InAl7N8 [P4/mmm, no. 123] was studied in HSE06@PBE, where its computed smallest direct gap equals 5.001 eV.

BaCa2S3 [P-3m1] (on the lattice of BaSr2S3) was studied in WC, where its computed smallest direct gap equals 2.651 eV.

Within GGA-PBE, a sheet of Tl2ClI is found to have a computed smallest direct gap of 2.252 eV.

As measured, CdS (F-43m) has a band gap of 2.5 eV. zinc blende cadmium monosulfide was studied in GW (G0W0 from PBE), where its computed smallest direct gap equals 2.023 eV.

Within GGA-PBE, Zn4S3O [P3m1, no. 156] (biaxial ε∥ = -2%, (0001) plane) is found to have a computed smallest direct gap of 0.629 eV.

Zn4SSe3 [R3m, no. 160] was studied in HSEsol, where its computed smallest direct gap equals 2.420 eV.

In the lab, unstrained AlN (adamantine, P63mc) shows a band gap of 6.2 eV (300 K). wurtzite aluminium nitride (uniaxially strained by +2% along [11-20]) was studied in GW (G0W0 from PBE), where its computed smallest direct gap equals 5.643 eV.

A sheet of GeSSe (+3% biaxial strain in its plane) was studied in DFT-LDA, where its computed smallest direct gap equals 0.712 eV.

Mg3Cd2O5 [Immm, no. 71] (biaxial ε∥ = +2%, (001) plane) was studied in PBE0+D3(BJ), where its computed smallest direct gap equals 4.100 eV.

Cs2K3AgO2Te [P-4m2, no. 115] was studied in GGA-PBEsol, where its computed smallest direct gap equals 1.211 eV.

Within PBEsol0, Pb3S2Se [P-3m1] is found to have a computed smallest direct gap of 1.260 eV.

Experiment gives unstrained MgO (magnesia, Fm-3m) a band gap of 7.8 eV. Within HSE06@PBE, MgO [Fm-3m] (+1.6% biaxial strain in the (001) plane) is found to have a computed smallest direct gap of 6.254 eV.